Calculated properties

According to HSE, Pd7Al [Fm-3m] (on the lattice of Ag7Al) has a computed electronic band gap of 0.00 eV.

According to v2-sregTM, LaNiAl4Ge2 [R-3m, no. 166] (+2% biaxial strain in the (0001) plane, other dimensions held) has a computed electronic band gap of 0.00 eV.

According to LAK, scheelite-type zirconium germanate has a computed electronic band gap of 4.77 eV.

When unstrained Ti2InN (Cr2AlC type, P63/mmc) is measured, the band gap is 0 eV (a metal, no gap). According to HSE, Ti2InN [R3m] (on the lattice of Hf2InN) has a computed electronic band gap of 0.00 eV.

According to vdW-DF, CsAlSi [P63/mmc] has a computed electronic band gap of 0.26 eV.

According to HSE, Al2BP3 [I-4m2, no. 119] has a computed electronic band gap of 1.63 eV.

In experiments on BaHfN2 (P4/nmm), the band gap is 2.17 eV (polycrystal, optical absorption edge). According to r²SCAN, BaHfN2 [P4/nmm] (remark: doubtful: two programs disagree under PBEsol) has a computed electronic band gap of 1.66 eV.

According to HSEsol, LuScTa2O8 [C2, no. 5] has a computed electronic band gap of 5.41 eV.